{"formula": "3R-LaCuO2", "xc": "rev-vdW-DF2", "formation energy [eV/atom]": -2.44}
{"formula": "niggliite (PtSn)", "xc": "DFT-PBEsol", "formation energy [eV/atom]": -0.59, "lab value": "formation enthalpy = -117 kJ/mol (give or take 0.022, at 298 K, by direct calorimetry)"}
{"formula": "dimolybdenum trisulfide", "sg": "P21/m, #11", "xc": "BEEF-vdW", "net magnetic moment μ [μB per atom]": 0.00}
{"formula": "orthorhombic tungsten telluride", "xc": "revPBE", "remark": "it relaxed far from the starting structure", "cell parameter a [Å]": 3.526, "b [Å]": 6.355, "c-axis length [Å]": 21.253, "lab value": "a = 3.496, b = 6.282, c = 14.073 Å (orthorhombic Td, earlier experimental lattice parameter, on the paper's own axes)"}
{"formula": "lead(II) chromate", "sg": "P21/c, #14", "xc": "r2SCANh", "elastic modulus C33 [GPa]": 66.9, "elastic modulus C44 [GPa]": 27.3, "elastic modulus C66 [GPa]": 17.7}
{"formula": "Hg3Se2Br2", "sg": "C2/m, #12", "case": "based on the r²SCAN-rVV10 crystal structure", "xc": "B3LYP", "remark": "it relaxed far from the starting structure", "calculated electronic band gap [eV]": 2.60, "lab value": "band gap = 2.22 eV (direct)"}
{"formula": "α-BiBO", "sg": "C2, #5", "xc": "r2SCANh, Reuss's bound, as under hydrostatic pressure", "incompressibility [GPa]": 30, "lab value": "bulk modulus = 38 GPa (high-pressure powder XRD)"}
{"formula": "FeOCl", "sg": "Pmmn", "xc": "r2SCAN+U+rVV10", "elastic modulus C33 [GPa]": 33.7, "elastic modulus C44 [GPa]": 13.3, "elastic modulus C66 [GPa]": 58.2}
{"formula": "trinickel boride", "sg": "Pnma, #62", "xc": "vdW-DF2", "V/N [A^3/atom]": 10.2, "lab value": "volume = 9.48 Å³/atom (293 K, diffraction)"}
{"formula": "face-centered cubic platinum", "xc": "hybrid DFT (HSE06)", "spin moment per Pt atom [μB]": 0.57}
{"formula": "GdIn3", "sg": "Pm-3m, #221", "xc": "BEEF-vdW", "formation energy [eV/atom]": -0.41}
{"formula": "foordite (tin niobate)", "xc": "HSEsol", "cell parameter a [Å]": 16.996, "b [Å]": 4.840, "c-axis length [Å]": 5.523, "β angle [degrees]": 91.30, "lab value": "SnNb2O6 (C2/c): a = 17.12 Å (film, 20 nm, X-ray diffraction, on the paper's own axes)"}